DFT results

NiGeAs (Pmn2_1, no. 31) by r²SCAN => volume 15.6 Å3/atom
lanthanum gadolinium oxide (Pnma, no. 62) by r²SCAN => volume 15.8 Å3/atom
YHfB3Sb (P-6m2, no. 187) by r²SCAN => volume 15.2 Å3/atom
Mg2Co12Ni8GaB6 (Fm-3m) by r²SCAN => volume 10.0 Å3/atom
Na2Mg3W5N10 (R3m) by r²SCAN => volume 10.2 Å3/atom
CuSc23Se24S24 (P1, no. 1) by r²SCAN => volume 21.6 Å3/atom
zinc-blende MgSe (F-43m) by HSEsol => volume 25.9 Å3/atom
Mg3Cu4CdP4 (Pm) by HSEsol => volume 14.8 Å3/atom
Co2Pt5Cu (I4/mmm, no. 139) by r²SCAN => volume 13.9 Å3/atom
Ti2TcO6 (P4_2/mnm, no. 136) by r2SCAN+U => volume 10.7 Å3/atom
HgCdZn2Ti9N8 (R3m) by r²SCAN => volume 11.5 Å3/atom
CeRhAuSi (Cmcm) by r²SCAN => volume 19.8 Å3/atom
Zn8Sc6Ti6N9 (P-3, no. 147) by r²SCAN => volume 12.5 Å3/atom
GeAs (P63/mmc) by r²SCAN => volume 25.5 Å3/atom
(SF6)(F2) (C2/c, no. 15) by r²SCAN => volume 14.1 Å3/atom
Hf12Al4C9 (P-3m1, no. 164) by r²SCAN => volume 14.2 Å3/atom
Cs2HfO2(O2) (C2/c, no. 15) by r²SCAN => volume 19.9 Å3/atom
Bi6MgO4(PO4)4 (P-1, no. 2) by HSE06 => volume 13.7 Å3/atom
tin(II) telluride (Pnma, no. 62) by r²SCAN => volume 33.0 Å3/atom [experiment: SnTe (Fm-3m): volume = 31.55 Å³/atom (diffraction)]
Ra2CdO3 (Immm, no. 71) by r2SCAN+rVV10 => volume 20.0 Å3/atom
CsMg2(BF4)5 (C2/m) by r²SCAN => volume 12.9 Å3/atom
Fe3Co8Ni12B6 (Fm-3m, no. 225) by r²SCAN => volume 9.6 Å3/atom
As2Se3 (R3) by r2SCAN+rVV10 => volume 30.2 Å3/atom [experiment: As2Se3 (P21/c): volume = 25.62 Å³/atom (diffraction)]
K5Ti4O6F9 (P-3m1) by HSE06 => volume 13.3 Å3/atom
Zn5Sb4O15 (P3c1, no. 158) by r²SCAN => volume 10.9 Å3/atom
ZnAlAsS (R3m, no. 160) by r2SCANh => volume 21.2 Å3/atom
Na2AuTaO4 (C2/c, no. 15) by HSE06 => volume 13.4 Å3/atom
Be7C2N2 (Pmma, no. 51) by r²SCAN => volume 6.7 Å3/atom
AgAl5Te2Se6 (C2, no. 5) by r2SCAN+rVV10 => volume 26.1 Å3/atom
NaPa3P4 (R-3m, no. 166) by r²SCAN => volume 23.1 Å3/atom
FeNi2Pd3 (Cmmm, no. 65) by r²SCAN => volume 13.1 Å3/atom
cubic yttria by r2SCAN+rVV10 => volume 14.8 Å3/atom [experiment: volume = 14.90 Å³/atom (295 K, diffraction)]